First-principles data

CaTmS2 in Fd-3m by r2SCAN → volume 21.1 Å³ per atom
GaAgSi$_{2}$P$_{4}$ in No. 121 by HSE06+D3 → volume 18.9 Å³ per atom
Fe$_{3}$RbTe$_{3}$ in No. 11 by r2SCAN → volume 26.2 Å³ per atom
BaNiO2 in P6/mmm by r²SCAN+U → volume 15.5 Å³ per atom [experiment: BaNiO2 (Cmcm): volume 15.66 Å³/atom (diffraction)]
SmNi2Si2 in I4/mmm by PBEsol → volume 15.0 Å³ per atom [experiment: volume 15.30 Å³/atom (diffraction)]
RhOs$_{3}$SrB$_{4}$ in No. 7 by r2SCAN → volume 12.9 Å³ per atom
Mg3Ni3MnO8 in R-3m by r²SCAN+U → volume 9.7 Å³ per atom
VSiF$_{8}$ in No. 53 by r²SCAN+U+rVV10 → volume 11.4 Å³ per atom
SnFe$_{3}$ in No. 194 by OFR2 → volume 13.6 Å³ per atom [experiment: volume 13.98 Å³/atom (diffraction)]
GeSiB38As38 in P3 by HSE06 → volume 13.8 Å³ per atom
Si$_{3}$As$_{4}$O$_{12}$ in No. 161 by r²SCAN+rVV10 → volume 16.3 Å³ per atom
MnNi4Be3 in P4/mmm by r2SCAN → volume 9.5 Å³ per atom
Hf$_{11}$Mg$_{4}$N$_{16}$ in No. 139 by r2SCAN → volume 11.6 Å³ per atom
SiO2 in I-43m by r2SCAN → volume 18.8 Å³ per atom [experiment: SiO2 (P3221): volume 12.54 Å³/atom (diffraction)]
Au$_{2}$Pd$_{4}$Ag$_{4}$Po$_{4}$Te$_{7}$ in No. 166 by r²SCAN+rVV10 → volume 24.3 Å³ per atom
ordered SnSe$_{0.75}$S$_{0.25}$ in No. 166 by r²SCAN+rVV10 → volume 28.1 Å³ per atom
Ni$_{2}$Si$_{3}$ in No. 194 by r2SCAN → volume 12.8 Å³ per atom
Cs5Ga2 in P4/mmm by r2SCAN → volume 76.8 Å³ per atom
Al$_{2}$RhSc in No. 63 by PBEsol → volume 16.8 Å³ per atom
Al$_{3}$Zn$_{3}$Nb$_{2}$ in No. 47 by PBEsol → volume 15.0 Å³ per atom
Rb2PbCdBr4Cl2 in P21/c by r²SCAN+rVV10 → volume 32.7 Å³ per atom
FeTbO$_{3}$ in No. 161 by r²SCAN+U → volume 11.7 Å³ per atom [experiment: FeTbO3 (Pnma): volume 11.39 Å³/atom (diffraction)]
Fe2Ni in Cmcm by r2SCAN → volume 11.6 Å³ per atom
NaSrCa2Nb4O12 in Pm by r2SCAN → volume 12.4 Å³ per atom
Ti$_{4}$Hg$_{3}$SrO$_{12}$ in No. 204 by HSEsol → volume 11.1 Å³ per atom
Zn$_{3}$Li$_{2}$GeP$_{4}$ in No. 111 by r²SCANh → volume 17.3 Å³ per atom
orthorhombic SiAs$_{2}$ in No. 55, spin polarization neglected by r²SCAN+rVV10 → volume 23.2 Å³ per atom [experiment: SiAs2 (Pa-3): volume 18.21 Å³/atom (diffraction)]
Zr$_{4}$O$_{5}$N$_{2}$ in No. 108 by HSE06 → volume 11.8 Å³ per atom
Bi$_{2}$La in No. 139 by r²SCAN+rVV10 → volume 37.1 Å³ per atom
As$_{3}$Te$_{2}$ in No. 166 by optB86b-vdW → volume 24.5 Å³ per atom
Mg$_{3}$H$_{4}$O in No. 166 by r²SCAN+rVV10 → volume 10.4 Å³ per atom
YBiCl6 in R3 by r2SCAN → volume 32.8 Å³ per atom